DFT results

When the (1 0 0) surface plane of V4Ru4Ni5 (space group I4/m, no. 87) (film thickness 9.2 Å) is calculated with r2SCAN, the workfunction is 4.27 eV.

When a sheet of TiSn3S8 (space group P2/m) (1 layer) is calculated with r²SCAN+D3(BJ), the energy of cleavage is 0.30 J/m2.

When the (0 0 1) surface plane of Sr4Au2N (space group I4/mmm, no. 139) (film thickness 15.7 Å) is calculated with r²SCAN+SOC (remark: doubtful: it includes the strain energy of another functional's geometry), the specific surface energy is 0.42 J/m2.

When Y4Al3FeI4 (space group Cm, no. 8) is calculated with rev-vdW-DF2, the volume is 28.9 Å3/atom.

When CsZnI3 (space group C2/m, no. 12) is calculated with r2SCAN, the average electron effective mass is 0.41 m₀.

We ran PET-OMat-S (machine-learned potential) on Pd3Ni (space group I4/mmm, no. 139) and found that its second-order elastic constant C44 is 78.09 GPa, its ν (Hill average) is 0.363, its longitudinal wave speed cL in a polycrystal is 4.486 km/s, its transverse sound velocity vt of the polycrystalline aggregate is 2.078 km/s and its Debye temperature from elastic constants is 287.2 K.

We ran LDA on SiSn (space group P2/m) and found that its density of states N(E) averaged over approximately EF ± 0.4 eV is 0.149 states/eV per atom.

We ran LDA on the (11-20) surface plane of Y3ScC2Se2 (space group P3m1, no. 156) (film thickness 7.3 Å) (remark: doubtful: it includes the strain energy of another functional's geometry) and found that its specific surface energy is 1.49 J/m2.

When dipotassium peroxide (space group Cmce, no. 64) is calculated with HSE06, the unit cell dimension a is 6.729 angstrom, the length of lattice vector b is 6.994 angstrom, the length of lattice vector c is 6.494 angstrom, the density is 2.395 g/cm3, the mean nearest-neighbour (NN) spacing is 2.080 angstrom and the shortest interatomic distance is 1.483 angstrom. Experimentally, KO (Cmce) has a = 6.736, b = 7.001, c = 6.479 Å (diffraction, on the paper's own axes) and a density of 2.4 g/cm³.

We ran PBEsol on niobium(II) oxide (space group Pm-3m, no. 221) and found that its volume is 12.3 Å3/atom. Experimentally, NbO (Pm-3m) has a volume of 12.44 Å³/atom (diffraction).

When a neutral N vacancy (site 2 of 3) in Sc2C3N6 (space group C2/m, no. 12) (33-atom supercell, elemental reference states) is calculated with r²SCAN+rVV10, the formation energy is 3.10 eV.

When Pb substituting for Ga in AgZn2GaSe4 (space group Pm) (1 in 4) is calculated with HSE06, the calculated widest DOS gap near the Fermi level EF is 1.419 eV and the calculated energy gap between occupied and unoccupied states is 0.000 eV.

We ran LDA on InNiBi (space group F-43m, no. 216) and found that its second-order elastic constant C44 is 24.31 GPa, its ν (Hill average) is 0.347, its longitudinal wave speed cL in a polycrystal is 3.705 km/s, its transverse sound velocity vt of the polycrystalline aggregate is 1.793 km/s and its Debye temperature from elastic constants is 218.2 K.

We ran HSE06 on K3NaNb4O12 (space group Im-3m, no. 229) and found that its calculated band-gap energy is 2.89 eV.

When La substituting for Ti in B2 TiRu (space group Pm-3m, no. 221) (6.25% La doping) is calculated with r²SCAN-L, the density of states N(E) averaged over approximately EF ± 0.4 eV is 0.379 states/eV per atom.

We ran PBEsol on the (0 1 0) surface plane of Mg2YAu (space group Cmcm, no. 63) (film thickness 15.2 Å) and found that its density of states N(E) averaged over approximately EF ± 0.2 eV is 0.630 states/eV per atom.

We ran r2SCAN on the (0 1 0) surface plane of Cd3Hg2S4Te (space group Imm2, no. 44) (film thickness 8.5 Å) and found that its specific surface energy is 0.29 J/m2.

When a neutral native Sr interstitial in SrLaPSe (space group R3m, no. 160) (calculated in a cell of 28 atoms) is calculated with HSE06, the calculated widest DOS gap near the Fermi level EF is 1.468 eV and the calculated energy gap between occupied and unoccupied states is 0.000 eV.

We ran r2SCAN on the (1 0 1) surface plane of Cs2TeCl4I2 (space group I4/mmm, no. 139) (film thickness 12.5 Å) and found that its calculated direct band gap is 2.226 eV.

When a thin film exposing the (110) face of ScPt2In (with a thickness of about 7 Å) is calculated with HSE06, the calculated band-gap energy is 0.00 eV.

When RbKZnGe (space group Amm2, no. 38) is calculated with HSE06, the calculated band-gap energy is 0.64 eV.

When Al6P2As3Sb (space group Pmm2, no. 25) is calculated with PBEsol, the longitudinal wave speed cL in a polycrystal is 6.033 km/s, the transverse sound velocity vt of the polycrystalline aggregate is 3.378 km/s and the Debye temperature from elastic constants is 393.6 K.

We ran HSEsol on the (1 1 0) surface plane of VPdAu (space group I4mm, no. 107) (film thickness 3.9 Å) (remark: doubtful: it includes the strain energy of another functional's geometry) and found that its specific surface energy is 1.48 J/m2.

We ran r2SCAN on Gd3CuO6 (space group P-1, no. 2) (remark: without LO-TO splitting) and found that its maximum zone-center phonon frequency (no LO-TO splitting) is 633 1/cm.